Simulation summary

1. Hf₂CSb (P6₃/mmc): SevenNet-0 (machine-learned potential) elastic constant C44 60.68 GPa, Poisson's ratio (Hill average) 0.303, longitudinal speed of sound in a polycrystal 4.110 km/s, transverse speed of sound in a polycrystal 2.185 km/s, elastic Debye temperature 280.1 K
2. Sc₄RhCu₂Pb intermetallic (R-3m): PBEsol+DMFT largest lasting moment of a d shell in the paramagnet 0.000 μB, largest instantaneous moment of a d shell 1.196 μB, mass enhancement of the quasiparticles 1.006
3. BaLa₂CdS₅ (barium lanthanum cadmium sulfide) (I4/mcm): DFT-PBEsol volume 24.5 Å³/atom
4. NpPd₂Si₂ (neptunium palladium silicide) (I4/mmm), biaxially strained by +3.6% in the (110) plane, cell otherwise fixed: DFT-PBEsol (remark: not the ground state) density of states within about 0.2 eV of the Fermi level 1.823 states/eV per atom, spin polarisation near the Fermi level 62.54 %, largest spin moment on one atom 3.527 μB, energy relative to the unstrained cell 41.76 meV/atom, mean in-plane stress, positive in tension 10.37 GPa
5. Ag₂MgSiO₄ (I-4), under an applied pressure of 6 GPa: DFT-PBEsol volume 12.2 Å³/atom
6. Nb2V2PdIn (Cmm2), -2.4% uniaxial strain along [010]: DFT-PBEsol density of states within about 0.4 eV of the Fermi level 0.824 states/eV per atom, energy relative to the unstrained cell 6.586 meV/atom, uniaxial stress, positive in tension -5.109 GPa
7. Ag₂CdZn₃Ga₂S₈ (P1), uniaxial [010] strain of +1.5%: DFT-PBEsol mean electron effective mass 0.15 m_e
8. HfWO₄ (hafnium tungsten oxide) (I-4m2): RPA@r2SCAN formation energy -2.58 eV/atom
9. YGaO₃ (yttrium gallium oxide) (Imma): HSE03 calculated band gap 5.37 eV
10. InMnGaBr₆ (indium manganese gallium bromide) (P312): DFT (LDA) shear modulus (Hill average) 8.89 GPa, Young's modulus (Hill average) 23.76 GPa, elastic constant C11 48.78 GPa, elastic constant C12 25.60 GPa, elastic constant C13 18.47 GPa, elastic constant C33 21.75 GPa
11. HfMn3Ga8 (P3m1): DFT-PBEsol net magnetic moment 0.80 μB/atom
12. Li3N (P6/mmm), +2% biaxial strain in the (0001) plane: DFT-PBEsol (remark: without LO-TO splitting) highest zone-center phonon frequency 689 cm-1
13. Li₃AgY₄Se₈ (lithium silver yttrium selenide) (P-3m1): DFT-PBEsol formation energy -1.57 eV/atom
14. Y₄Al₃N₇ (yttrium aluminum nitride) (R3m): DFT-PBEsol calculated smallest direct gap 0.898 eV
15. delafossite AgAlO₂ (R-3m), uniaxial [11-20] strain of -1.5%: DFT-r2SCAN volume 10.9 Å³/atom; vs experimental value: unstrained AgAlO2 (P63/mmc): volume = 11.09 Å³/atom (diffraction)
16. Mg₃HgSe₂Te₂ (Amm2): DFT-HSE06 calculated band gap 1.68 eV
17. YAuOS (Cmme), under biaxial strain of +1% in the (001) plane: OFR2 mean electron effective mass 1.17 m_e
18. Pt₂PdFe₃ intermetallic (P3m1): WC density of states within about 0.2 eV of the Fermi level 1.008 states/eV per atom, spin polarisation near the Fermi level -64.29 %, largest spin moment on one atom 2.993 μB
19. InGa₄P₂As₃ (Imm2), biaxially strained by -4.5% in the (001) plane, cell otherwise fixed: DFT-HSE06 calculated band gap 1.66 eV
20. Pb₃HgTe₄ (lead mercury telluride) (R-3m): WC calculated band gap 0.00 eV
21. C7H4NiO2S7 (C2/c): DFT-r2SCAN (remark: doubtful) mean electron effective mass 5.56 m_e
22. C₂H₈ClNOGe (P-1): evGW0@PBEsol calculated smallest direct gap 7.043 eV
23. SnZnSeTe (R3m): rVV10 calculated band gap 0.00 eV
24. FeSnPb intermetallic (Ima2): DFT-HSE06 (remark: doubtful) formation energy 0.16 eV/atom
25. Ag₄Zn₂TiGeS₈ (C2), at the lattice parameters of Ag₄Zn₂TiGeSe₈: DFT-HSE06 calculated band gap 2.25 eV
26. ZnHg₄STe₄ (Imm2): DFT-PBEsol volume 31.1 Å³/atom
27. V₂InN (vanadium indium nitride) (R3m): PET-OMAD-S (machine-learned potential) formation energy -0.73 eV/atom
28. CaAgAs (calcium silver arsenide) (P-6m2): DFT-PBEsol density of states within about 0.2 eV of the Fermi level 0.263 states/eV per atom, mean Fermi velocity 4.148 10⁵ m/s, shear modulus (Hill average) 26.07 GPa, Young's modulus (Hill average) 68.38 GPa, elastic constant C11 134.5 GPa, elastic constant C12 78.12 GPa
29. ZnInSbTe (R3m): DFT-HSE06 calculated band gap 0.95 eV
30. InCoF₆ (indium cobalt fluoride) (R-3): PET-OMat-S (machine-learned potential) lowest optical phonon at the zone centre (negative if imaginary) -146.8 cm⁻¹
31. Y₂PdZn intermetallic (P4/mmm): AM05 volume 21.3 Å³/atom
32. Ca₂MoO₅ (calcium molybdenum oxide) (C2), biaxially strained by -2.25% in the (001) plane, cell otherwise fixed: DFT-PBEsol calculated band gap 2.89 eV